First-principles data

Calculations on manganese monoxide [No. 166] with LDA yield a magnetization M of 0.0 Bohr magnetons per atom.
Calculations on the yttrium manganese silicide YMnSi [No. 129] with PBE yield a magnetization M of 0.6 Bohr magnetons per atom.
With LDA, we obtain for Cd₄SeTe₃ [No. 160] an E − E(Cm) of -1.96 meV/atom.
Calculations on hexagonal tungsten silicide (+2.25% biaxial strain in the (10-10) plane) with r²SCAN yield an energy relative to the unstrained structure of 21.79 meV/atom and an avg. in-plane stress (+ = tension) of 11.22 GPa.
Calculations on wurtzite mercuric telluride (+0.75% biaxial strain in the (11-20) plane) with PET-MAD-S 1.6+D3(BJ) (machine-learned potential) yield a lowest zone-centre optic mode frequency (negative when imaginary) of 14.13 cm^-1.
Calculations on InGaAl₂AsSb₃ [No. 6] (+2% uniaxial strain along [010]) with r²SCAN yield a longest As bond length in the first coordination shell of 2.589 Å and an average lateral strain of -0.479 %.
With LDA, we obtain for La2SbO2 [I4/mmm] (on the lattice of La2BiO2) a theoretical bandgap energy of 0.0 eV. In experiments on La2SbO2 (anti-ThCr2Si2 type tetragonal, I4/mmm), the band gap is 0.17 eV (film, optical absorption).
With r²SCAN, we obtain for the scandium niobium nitride Sc₃NbN₄ [No. 221] a cell volume per atom of 11 A^3/atom.
Calculations on ferroelectric LiTaO3 [R3c] (-2.4% biaxial strain in the (0001) plane) with PBE yield a hole conductivity effective mass (directional harmonic mean) of 1.579 mₑ, an energy relative to the unstrained structure of 9.964 meV/atom and an avg. in-plane stress (+ = tension) of -5.971 GPa.
With PBE, we obtain for Ca₃SiGe₅ [No. 146] (-2.4% biaxial strain in the (0001) plane) an electronic density of states near the Fermi level (within about 0.2 eV) of 0.100 states/eV per atom, an energy relative to the unstrained structure of 11.06 meV/atom and an avg. in-plane stress (+ = tension) of -3.233 GPa.
Calculations on CsSrCl3 [Cm] (+0.75% uniaxial strain along [100]) with PBEsol yield a cell parameter a of 8.017 Å, a b-axis lattice constant of 7.900 Å, a cell parameter along the c axis of 5.635 Å, a theoretical density of 3.042 g cm⁻³, a mean nearest-neighbour distance of 2.979 Å and a shortest Cs–neighbor distance in the first coordination shell of 3.658 Å.
Calculations on HgZnSSe [No. 160] with PBEsol yield a lowest zone-centre optic mode frequency (negative when imaginary) of 35.31 cm^-1.
Calculations on Sn₂CGe [No. 156] with PBEsol yield a cell volume per atom of 22 A^3/atom.
With PBEsol, we obtain for Ba₂AlSbO₆ [No. 123] (remark: without LO-TO splitting) a top zone-centre optical mode of 673 cm^-1.
Calculations on AlB₂P₃ [No. 36] (at 16 GPa) with r²SCAN yield an electronic density of states near the Fermi level (within about 0.4 eV) of 0.043 states/eV per atom.
Calculations on Cu2ScAlO4 [P-6m2] with PBEsol yield a me* of 0.65 mₑ.
Calculations on Al₃NP₂ [No. 156] with SCAN yield a theoretical smallest valence-to-conduction band gap at the same k-point of 0.560 eV.
With CHGNet 0.3.0 (machine-learned potential), we obtain for LaCuSTe [No. 14] (-0.75% biaxial strain in the (010) plane) a cell volume per atom of 24 A^3/atom. Experimentally, unstrained LaCuSTe (P21/c) has a volume of 23.46 Å³/atom (153 K, diffraction).
With PET-OMat-S (machine-learned potential), we obtain for the Y-Au-In compound YAu₄In [No. 216] (remark: without LO-TO splitting) a top zone-centre optical mode of 202 cm^-1.
With MACE-MPA-0 (machine-learned potential), we obtain for the yttrium scandium gallium nitride Y₂ScGaN₄ [No. 160] a cell volume per atom of 13 A^3/atom.
With PBEsol, we obtain for tantalum(V) oxide [No. 25] (+3.6% biaxial strain in the (001) plane) a cell volume per atom of 13 A^3/atom. Experiment gives unstrained Ta2O5 (Pmmm) a volume of 12.73 Å³/atom (diffraction).
With PBEsol, we obtain for Cd₂PI [No. 156] a cell parameter a of 4.349 Å, a cell parameter along the c axis of 7.562 Å, a theoretical density of 5.131 g cm⁻³, a mean nearest-neighbour distance of 2.593 Å, a shortest I–neighbor distance in the first coordination shell of 2.973 Å and a longest I bond length in the first coordination shell of 2.973 Å.
With PET-OMat-S (machine-learned potential), we obtain for MoW2O9 [Cmmm] (+3% uniaxial strain along [001]) an energy relative to the unstrained structure of 20.44 meV/atom and a tension-positive uniaxial stress of 13.46 GPa.
Calculations on the Au-Ag-Sn compound Au₃Ag₂Sn [No. 12] (-1.5% biaxial strain in the (001) plane) with r²SCAN yield a cell volume per atom of 18 A^3/atom.
Calculations on PbSi4C4Sn [P3m1] with PET-OMat-S (machine-learned potential) yield a cell volume per atom of 15 A^3/atom.
Calculations on Sn₄SSe₃ [No. 6] (-1% uniaxial strain along [001]) with rev-vdW-DF2 yield a longest Sn bond length in the first coordination shell of 2.815 Å and an average lateral strain of 0.216 %.
Calculations on the barium strontium ruthenium oxide BaSrRu₂O₆ [No. 44] (+2% biaxial strain in the (001) plane, other dimensions held) with HSE06 yield a theoretical bandgap energy of 0.0 eV.
With PBEsol, we obtain for PtNi2 [Immm] an electronic density of states near the Fermi level (within about 0.2 eV) of 1.545 states/eV per atom, an average Fermi velocity of 2.623 10⁵ m/s, a DOS spin polarization near EF of -71.48 % and a largest local spin magnetic moment μ_spin of 0.731 μB.
Calculations on CsRbGeI6 [F-43m] (on the lattice of CsRbSnI6) with PBEsol (remark: without LO-TO splitting) yield a top zone-centre optical mode of 167 cm^-1.
Calculations on the platinum molybdenum selenide PtMoSe₄ [No. 10] with GFN1-xTB (tight binding) (remark: doubtful: it relaxed to a cell whose proportions differ from the given one's by over 8%; without LO-TO splitting) yield a top zone-centre optical mode of 221 cm^-1.
With PBEsol, we obtain for yttrium orthotantalate [No. 115] (at 3 GPa) a cell volume per atom of 11 A^3/atom. Experiment gives YTaO4 (P2/c) at ambient pressure a volume of 12.25 Å³/atom (diffraction).
With WC, we obtain for Mg₂SSe [No. 216] (remark: doubtful: it includes the strain energy of another functional's geometry) an energy relative to the ordered P4̄m2 structure of 1.908 meV/atom.